Calculated properties

crystal  space group  system  theory  remark  mean atomic volume [Å^3/atom]  experiment
CdI2-type MgI2  P-3m1  -1.2% biaxial strain in the (0001) plane  PBE+D3(BJ)  -  33  unstrained MgI2 (P-3m1): volume 34.18 Å³/atom (150 K, diffraction)
Mn2NF  R-3m  -  PBEsol  not the ground state  10  -